Calculated properties

Calculations on rutile-type FeF<sub>2</sub> with MS2 yield a computed energy gap of 1.65 eV.

With SCAN, we obtain for beta-pyrochlore CsOs<sub>2</sub>O<sub>6</sub> a volume of 14.4 Å3/atom.

In the lab, Gd(NO3)(OH)2 (P21) shows a volume of 10.11 Å³/atom (296 K, diffraction). Calculations on Gd(NO<sub>3</sub>)(OH)<sub>2</sub> [P2<sub>1</sub>] with optB86b-vdW yield a volume of 10.0 Å3/atom.

Calculations on filled skutterudite CeFe4P12 [Im-3] with vdW-DF3-opt2 yield an elastic modulus C<sub>33</sub> of 362 GPa, an elastic modulus C<sub>44</sub> of 130 GPa and an elastic modulus C<sub>66</sub> of 130 GPa.